{"compound": "γ-titanium aluminide", "system": "ε_biax = +1.5% in the (001) plane", "method": "PBEsol", "remark": "without LO-TO splitting", "highest-frequency Γ mode without LO–TO splitting [cm-1]": 311}
{"compound": "InAl2PAs2", "space_group": "P3m1", "method": "PBEsol", "remark": "without LO-TO splitting", "highest-frequency Γ mode without LO–TO splitting [cm-1]": 413}
{"compound": "zinc-blende InP", "space_group": "F-43m", "system": "-1.5% uniaxial strain along [001]", "method": "PBEsol", "remark": "without LO-TO splitting", "highest-frequency Γ mode without LO–TO splitting [cm-1]": 298, "lab value": "unstrained InP (zinc blende (B3), F-43m): highest zone-centre phonon 306.9 cm⁻¹ (confocal micro-Raman)"}
{"compound": "ZB gallium(III) arsenide", "system": "under uniaxial strain of +2.4% in the [110] direction, other dimensions fixed", "method": "GFN1-xTB (tight binding)", "remark": "without LO-TO splitting", "highest-frequency Γ mode without LO–TO splitting [cm-1]": 208, "lab value": "unstrained GaAs (F-43m): highest zone-centre phonon 269 cm⁻¹ (far-infrared ellipsometry)"}
{"compound": "ScAu2", "space_group": "I4/mmm", "method": "LDA", "remark": "without LO-TO splitting", "highest-frequency Γ mode without LO–TO splitting [cm-1]": 223}
{"compound": "ScGa2AlN4", "space_group": "P-42m", "method": "PBEsol", "remark": "without LO-TO splitting", "highest-frequency Γ mode without LO–TO splitting [cm-1]": 692}
{"compound": "AlB2-type niobium diboride", "system": "pressure: 8 GPa", "method": "PET-OMAD-S (machine-learned potential)", "remark": "without LO-TO splitting", "highest-frequency Γ mode without LO–TO splitting [cm-1]": 800}
{"compound": "TiVC2", "space_group": "P4/mmm", "method": "MACE-MPA-0 (machine-learned potential)", "remark": "without LO-TO splitting", "highest-frequency Γ mode without LO–TO splitting [cm-1]": 607}
{"compound": "zinc germanium nitride (ZnGeN2)", "space_group": "R-3m", "system": "ε_biax = -1.2% in the (0001) plane", "method": "PET-MAD-S 1.6+D3(BJ) (machine-learned potential)", "remark": "without LO-TO splitting", "highest-frequency Γ mode without LO–TO splitting [cm-1]": 699, "lab value": "unstrained ZnGeN2 (Pna21): highest zone-centre phonon 785.9 cm⁻¹ (single crystal, polarized micro-Raman)"}
{"compound": "LiNbO2", "space_group": "P63/mmc", "system": "at 8 GPa", "method": "PBEsol", "remark": "without LO-TO splitting", "highest-frequency Γ mode without LO–TO splitting [cm-1]": 733}
{"compound": "Tl", "space_group": "P63/mmc", "method": "PBE", "remark": "without LO-TO splitting", "highest-frequency Γ mode without LO–TO splitting [cm-1]": 81}
{"compound": "boron nitride (BN)", "space_group": "F-43m", "system": "ε_biax = -4.5% in the (001) plane", "method": "PBE", "remark": "without LO-TO splitting", "highest-frequency Γ mode without LO–TO splitting [cm-1]": 1151, "lab value": "unstrained BN (F-43m): highest zone-centre phonon 1054 cm⁻¹"}
{"compound": "δ-titanium dihydride", "space_group": "Fm-3m", "system": "pressure: 6 GPa", "method": "PBEsol", "remark": "without LO-TO splitting", "highest-frequency Γ mode without LO–TO splitting [cm-1]": 1361}
{"compound": "NbWC", "space_group": "P4/nmm", "method": "PBEsol", "remark": "without LO-TO splitting", "highest-frequency Γ mode without LO–TO splitting [cm-1]": 713}
{"compound": "hcp Y", "space_group": "P63/mmc", "method": "PBEsol", "remark": "without LO-TO splitting", "highest-frequency Γ mode without LO–TO splitting [cm-1]": 157}
{"compound": "SrGaSnH", "space_group": "P3m1", "method": "r²SCAN", "remark": "without LO-TO splitting", "highest-frequency Γ mode without LO–TO splitting [cm-1]": 1250}
{"compound": "SnOS", "space_group": "P213", "method": "PET-OMAD-S (machine-learned potential)", "remark": "without LO-TO splitting", "highest-frequency Γ mode without LO–TO splitting [cm-1]": 521}
{"compound": "C15 CaAl2", "space_group": "Fd-3m", "method": "PET-OMAD-S (machine-learned potential)", "remark": "without LO-TO splitting", "highest-frequency Γ mode without LO–TO splitting [cm-1]": 348}
{"compound": "lithium nitrate (LiNO3)", "space_group": "R-3c", "system": "ε_biax = +1.6% in the (0001) plane", "method": "PBEsol", "remark": "without LO-TO splitting", "highest-frequency Γ mode without LO–TO splitting [cm-1]": 1405, "lab value": "unstrained LiNO3 (R-3c): highest zone-centre phonon 1385 cm⁻¹ (single crystal, polarized Raman spectroscopy)"}
{"compound": "TiTaIr2", "space_group": "P4/mmm", "method": "PET-OMat-S (machine-learned potential)", "remark": "without LO-TO splitting", "highest-frequency Γ mode without LO–TO splitting [cm-1]": 285}
{"compound": "rocksalt tantalum monocarbide", "system": "pressure: 12 GPa", "method": "r²SCAN", "remark": "without LO-TO splitting", "highest-frequency Γ mode without LO–TO splitting [cm-1]": 576}
{"compound": "MgCl2", "space_group": "P42/mnm", "method": "PBEsol", "remark": "without LO-TO splitting", "highest-frequency Γ mode without LO–TO splitting [cm-1]": 315}
{"compound": "AlB2-type magnesium diboride", "system": "pressure: 20 GPa", "method": "PBEsol", "remark": "doubtful; without LO-TO splitting", "highest-frequency Γ mode without LO–TO splitting [cm-1]": 745}
{"compound": "ordered Hf0.25Zr0.75N", "space_group": "I4/mmm", "method": "MACE-MPA-0 (machine-learned potential)", "remark": "without LO-TO splitting", "highest-frequency Γ mode without LO–TO splitting [cm-1]": 490}
{"compound": "SrZn2As2", "space_group": "P-3m1", "method": "PBEsol", "remark": "without LO-TO splitting", "highest-frequency Γ mode without LO–TO splitting [cm-1]": 197}
{"compound": "β1-Cu3Al", "space_group": "Fm-3m", "method": "PET-OMat-S (machine-learned potential)", "remark": "without LO-TO splitting", "highest-frequency Γ mode without LO–TO splitting [cm-1]": 285}
{"compound": "rhombohedral LAO", "system": "pressure: 12 GPa", "method": "PBEsol", "remark": "without LO-TO splitting", "highest-frequency Γ mode without LO–TO splitting [cm-1]": 823}
{"compound": "rock-salt YAs", "space_group": "Fm-3m", "method": "PET-OMat-S (machine-learned potential)", "remark": "without LO-TO splitting", "highest-frequency Γ mode without LO–TO splitting [cm-1]": 165}
{"compound": "cubic lithium sulphide", "method": "PBE+D3(BJ)", "remark": "without LO-TO splitting", "highest-frequency Γ mode without LO–TO splitting [cm-1]": 421, "lab value": "highest zone-centre phonon 373 cm⁻¹ (powder, Raman spectroscopy)"}
{"compound": "ordered In0.25Ga0.5Al0.25As", "space_group": "P-42m", "method": "PET-OMAD-S (machine-learned potential)", "remark": "without LO-TO splitting", "highest-frequency Γ mode without LO–TO splitting [cm-1]": 338}
{"compound": "PtRhCu6", "space_group": "P-6m2", "method": "MACE-MPA-0 (machine-learned potential)", "remark": "without LO-TO splitting", "highest-frequency Γ mode without LO–TO splitting [cm-1]": 232}
{"compound": "ordered Nb0.75Ta0.25N", "space_group": "P-6m2", "method": "PBEsol", "remark": "without LO-TO splitting", "highest-frequency Γ mode without LO–TO splitting [cm-1]": 668}